Zr2MoWSe8 (space group Pm, No. 6) ((2,2) superlattice) was studied in HSE06+D3(BJ), where its calculated band gap Eg equals 0.00 eV. B19 TiAu (space group Pmma) was studied in MACE-MPA-0 (machine-learned potential), where its cell volume per atom equals 17.0 Å3/atom. Experimentally, TiAu (Pm-3m) has a volume of 17.23 Å³/atom (diffraction).